We ran DFT (PBE) on Mn₃FeCo₄B₄ (Amm2) (remark: doubtful: it includes the strain energy of another functional's geometry) and found that its formation enthalpy is -0.3 eV/atom.
We ran DFT (r2SCAN) on the MnFeNi(110) surface (Pmmm) (film thickness 4.0 Å) and found that its electronic density of states near the Fermi level (within about 0.2 eV) is 0.779 states/eV per atom, its spin polarisation in the vicinity of the Fermi level is -60.07 % and its maximum local spin moment is 3.619 μB.
We ran HSEsol on the ordered In₀.₅Al₀.₅As₀.₅Sb₀.₅(11-20) surface (P3m1) (film thickness 8.6 Å) and found that its calculated bandgap is 1.8 eV.
When ordered Zn₀.₆Cd₀.₄S₀.₆Se₀.₄ (Cm) is calculated with PET-OMat-S (machine-learned potential), the bulk modulus K is 57 GPa.
When Al₂GaN₃ (P3m1) is calculated with DFT (PBEsol), the calculated largest spacing between adjacent energy levels near the Fermi level is 3.064 eV and the calculated E_gap (HOMO-LUMO) is 3.064 eV. When Al2GaN3 (alloy, P63mc) is measured, the band gap is 4.87 eV (film, optical transmittance and reflectance).
When a P-on-O substitution (next to 3 Cd and 1 Zn) in ordered Mg₀.₂₅Cd₀.₂₅Zn₀.₅O (R3m) (dopant: P, 6.25%) is calculated with PBEsol+D3(BJ) (remark: doubtful), the net spin magnetic moment per cell is 0.344 μB and the maximum local spin moment is 0.090 μB.
When ordered Sn₀.₆₂₅Ge₀.₃₇₅ (P-43m) is calculated with DFT (r2SCAN) (remark: doubtful), the electronic density of states near the Fermi level (within about 0.4 eV) is 0.065 states/eV per atom.
When the (11-20) surface of K2ClI (R-3m) (11.4 Å film) is calculated with SCAN, the electron affinity (EA) is 1.1 eV.